[r2SCAN+rVV10] TlBiS2 in R-3m: elastic shear modulus = 24.9 GPa, E-modulus = 63.9 GPa, lateral contraction ratio ν = 0.28, theoretical density = 7.41 g/cm^3, hydrostatic bulk modulus = 48.7 GPa, AU = 1.6 [expt.: bulk modulus = 37.65 GPa (powder, equation of state under pressure)]
[r2SCAN] K2NdP5O15 in Cc: potassium 3p occupation number per atom = 6.0, band center ε_3p − E_VBM of occupied K states = -10.81 eV, neodymium 5d occupation number per atom = 1.1, band center ε_5d − E_VBM of occupied Nd states = -3.65 eV, phosphorus 3p occupation number per atom = 1.1, band center ε_3p − E_VBM of occupied P states = -5.56 eV